Compound & Space group & System & Theory & Remark & Result & expt. \\
\hline
Fe$_{2}$Rh$_{5}$Pd & I4/mmm, No. 139 & - & BEEF-vdW & - & mean density of states in a window of roughly ±0.4 eV centred on E$_{F}$ 1.218 states/eV per atom; highest spin moment of any atom 3.047 Bohr magnetons & - \\
CrV$_{2}$CN$_{2}$ & I4/mmm, No. 139 & - & PET-OMat-S (machine-learned potential) & not the ground state & mean atomic volume 8.7 Å³/atom & - \\
Li$_{4}$SiGeS$_{6}$ & Cm, No. 8 & (001) in-plane biaxial strain of +1.5% & vdW-DF-cx & - & total energy per atom referenced to zero strain 1.899 meV/atom; average in-plane normal stress (+ tensile, − compressive) 0.989 GPa & - \\
Co$_{4}$Pt & I4/m, No. 87 & ferromagnetic alignment & PBEsol & - & calculated band gap E$_{g}$ 0.00 eV & - \\
SrMnIn$_{3}$ & Pm$\bar{3}$m, No. 221 & uniaxial strain ε = +2% along [001] & N12-SX & - & calculated band gap E$_{g}$ 0.00 eV & - \\
Ba4Hf3S10 & I4/mmm & - & HSE06 & - & calculated band gap E$_{g}$ 1.42 eV & - \\
AgZn$_{2}$GaS$_{4}$ & Ama2, No. 40 & - & HSE06 & - & calculated band gap E$_{g}$ 1.51 eV & - \\
α-CF4 & C2/c & at 8 GPa & HSE06+D3 & - & calculated band gap E$_{g}$ 12.97 eV & - \\
Ga$_{2}$S$_{3}$ & I4$_{1}$md, No. 109 & - & PET-OMat-S+D3(BJ) (machine-learned potential) & - & mean atomic volume 23.9 Å³/atom & Ga2S3 (Cc): volume = 21.34 Å³/atom (294 K, diffraction) \\
Ag$_{2}$SnSe$_{2}$Te & Cmc2$_{1}$, No. 36 & - & PBE0-1/3 & - & mean atomic volume 29.7 Å³/atom & - \\
CrSn$_{2}$ & P6$_{2}$22, No. 180 & (0001) in-plane biaxial strain of +1.5% & r²SCAN & doubtful & mean atomic volume 22.9 Å³/atom & unstrained CrSn2 (Fddd): volume = 19.68 Å³/atom (diffraction) \\
In$_{2}$Al$_{2}$NAs$_{3}$ & Pmm2, No. 25 & uniaxial strain ε = +1% along [001] & r²SCAN & - & mean atomic volume 21.7 Å³/atom & - \\
BaNiGe$_{3}$ & I4mm, No. 107 & - & TM & - & mean density of states in a window of roughly ±0.2 eV centred on E$_{F}$ 0.367 states/eV per atom & - \\
Co$_{2}$Ag$_{3}$Al$_{2}$ & C2/m, No. 12 & -2.4% equibiaxial strain in (001), other strain components zero & EAM (force field) & doubtful: it relaxed to a cell whose proportions differ from the given one's by over 8% & total energy per atom referenced to zero strain 16.62 meV/atom; average in-plane normal stress (+ tensile, − compressive) -7.573 GPa & - \\
Eu3ScPt4 & P4/mmm & - & SevenNet-0 (machine-learned potential) & - & lowest optical phonon frequency at Γ (imaginary shown as negative) 28.41 cm-1 & - \\
CoFe & P-3m1 & - & r²SCAN & - & c$_{13}$ 101.0 GPa; c$_{33}$ 412.9 GPa; c$_{44}$ 103.8 GPa; highest spin moment of any atom 3.034 Bohr magnetons; VRH Poisson's ratio 0.255; polycrystalline longitudinal sound velocity 6.540 km/s & CoFe (Pm-3m): ordered moment = 2.8 μB (for Fe, ordered alloy, approximate, neutron diffraction and magnetization) \\